Simulation summary

## Rb2Zn3(SeO3)4 in P21/c, No. 14
optB86b-vdW results
volume: 17 Å³ per atom
lab value: volume 17.32 Å³/atom (293 K, diffraction)

## cubic silicon pyrophosphate in Pa-3, No. 205
BLYP results
remark: the highest of several
LO phonon at Γ: 1273 cm⁻¹

## manganese tungstate (MnWO4) in P2/c, No. 13
r²SCAN+U, harmonic results
remark: with Born charges and ε∞ in PBEsol+U
highest phonon at Γ with LO-TO splitting: 882 cm⁻¹

## KIn(TeO3)2 in Pnma, No. 62
PBE results
formation energy: -1.3 eV per atom

## ScAlO3 perovskite in Pnma
RPBE results
formation energy: -3.0 eV per atom

## scheelite-type sodium periodate in I41/a, No. 88
r²SCAN+D3 results
lattice constant a: 5.275 Å
lattice constant c: 11.717 Å
lab value: a = 5.331, c = 11.954 Å (tetragonal)

## C40 CrSi2 in P6222
revPBE+D3 results
formation energy: -0.6 eV per atom
lab value: formation enthalpy -77.4 kJ/mol (298.15 K)

## double perovskite tricalcium tungstate
revPBE results
theoretical least direct gap: 3.41 eV